First-principles data

| compound | symmetry | system | theory | volume [Å³ per atom] | measured |
|---|---|---|---|---|---|
| AgSbSe | P21/c | - | r2SCAN+rVV10 | 25.9 | - |
| ScHgIn | P63/mmc | - | r2SCAN meta-GGA | 22.0 | - |
| Fe2GeSi | P21 | - | r2SCAN meta-GGA | 11.9 | - |
| Mo2TcB2 | Cmmm | - | r2SCAN meta-GGA | 11.1 | - |
| Ti2Si5 | P-4m2 | - | r2SCAN meta-GGA | 15.0 | - |
| NbO(PO4) | P41212 | - | r2SCAN meta-GGA | 14.5 | NbO(PO4) (P4/n): volume 11.97 Å³/atom (298 K, diffraction) |
| K2ThSb2 | Ibam | spin-unpolarized | r2SCAN+rVV10 | 45.6 | - |
| RhP | Pbca | - | r2SCAN+rVV10 | 14.7 | - |